Calculated properties

h-BN in P63/mmc, (0001) in-plane biaxial strain of +2.4%, no out-of-plane cell relaxation | GW (G₀W₀@PBEsol) | calculated smallest direct gap: 4.838 eV; vs measured: BN (hexagonal (layered), P63/mmc): smallest direct gap = 6.42 eV (film, 300 K, photocurrent excitation spectroscopy)
LaAlInN3 in P3m1 | DFT-PBEsol | cell volume per atom: 12.8 Å3/atom
Li2NiH4 in I4/mmm, at the lattice parameters of Li2PdH4 | DFT (LDA) | calculated E_g: 0.48 eV
HfZrN2O in Cm, +3% biaxial strain in the (010) plane | DFT-PBEsol | cell volume per atom: 12.3 Å3/atom
CrMoN2 in Pmm2 | MACE-MPA-0 (machine-learned potential) (remark: without LO-TO splitting) | maximum zone-center phonon frequency (no LO-TO splitting): 536 cm-1
Ba2NaRuO6 in Fm-3m | DFT-PBEsol | calculated E_g: 0.00 eV
In2Ga2SeTe3 in Fmm2, +5.4% [010]/[100] shear strain | DFT-PBE | calculated E_g: 0.00 eV
MgCd2ZnSe4 in P3m1 | MACE-MPA-0+D3(BJ) (machine-learned potential) | lowest optical phonon frequency at Γ (imaginary shown as negative): 24.78 cm-1
MnCrP2 in P-6m2, at p = 3 GPa | DFT-PBEsol | mean density of states in a window of roughly ±0.4 eV centred on E_F: 0.655 states/eV per atom | largest on-site spin moment: 1.074 μ_B
CrSbS3, 2D sheet, isotropic in-plane strain of -2.4% | DFT-PBEsol | mean density of states in a window of roughly ±0.2 eV centred on E_F: 0.379 states/eV per atom | near-E_F spin polarization: 70.02 % | largest on-site spin moment: 2.672 μ_B | energy difference ΔE with respect to the unstrained lattice: 7.431 meV/atom | average in-plane stress σ_2D (+ tensile, − compressive): -1.915 N/m
Au2CoSn in Fm-3m | DFT-r2SCAN | formation energy: 0.21 eV atom⁻¹
TiAl in P-6m2, (0001) in-plane biaxial strain of -3%, no out-of-plane cell relaxation | MACE-MPA-0 (machine-learned potential) | lowest optical phonon frequency at Γ (imaginary shown as negative): 169.7 cm-1